We ran hybrid DFT (HSE06) on tetragonal Ba₂HgWO₆ in I4/m and found that its atomic volume is 15.0 Å³/atom.
When NbRuSb half-Heusler is calculated with DFT (r2SCAN), the atomic volume is 19.5 Å³/atom.
When Li2BaCdS3 in P63mc is calculated with r2SCAN+rVV10, the atomic volume is 23.4 Å³/atom.
We ran DFT (r2SCAN) on LiNbB3H in Imma (no spin) and found that its atomic volume is 9.3 Å³/atom.
We ran DFT (r2SCAN) on rhombohedral Ni₃Si(BO₃)₂(CO₃)₂ in R3̄ and found that its atomic volume is 8.5 Å³/atom.
When rhombohedral RbLaO₂ in R3̄m is calculated with DFT (PBE), the atomic volume is 20.2 Å³/atom. Measurements on it find a volume of 19.82 Å³/atom (diffraction).
When Cu2ZrIn in Fm-3m is calculated with DFT (PBE), the atomic volume is 16.7 Å³/atom. Experimentally, it has a volume of 16.15 Å³/atom (diffraction).
When triclinic K₄PbO₄ in P1̄ (NM calculation) is calculated with DFT (PBE), the atomic volume is 21.9 Å³/atom. Experimentally, K4PbO4 (P-1) has a volume of 20.79 Å³/atom (diffraction).
When rhombohedral Ba₄Fe₃NbO₁₂ in R3̄m is calculated with r2SCAN+U, the atomic volume is 13.6 Å³/atom.
When Li3Y2P3 in R-3m is calculated with DFT (r2SCAN), the atomic volume is 17.8 Å³/atom.
We ran hybrid DFT (HSE06) on rhombohedral AgAu₃Se₂ in R3̄m and found that its atomic volume is 58.5 Å³/atom.
When CuVO4 in Imma is calculated with r2SCAN+U, the atomic volume is 10.9 Å³/atom.
When V2SnC MAX phase in P63/mmc is calculated with DFT (r2SCAN), the atomic volume is 13.5 Å³/atom.
We ran DFT (PBE) on trigonal ScMg₅Pt₆Sn₃ in P3m1 and found that its atomic volume is 19.6 Å³/atom.
We ran r2SCAN+D4 on rhombohedral germanium(II) iodide in R3̄m and found that its atomic volume is 36.5 Å³/atom. In experiments on GeI2 (P-6m2), the volume is 32.94 Å³/atom (diffraction).
We ran DFT (PBE) on orthorhombic BaAu₂In in Cmcm and found that its atomic volume is 27.6 Å³/atom.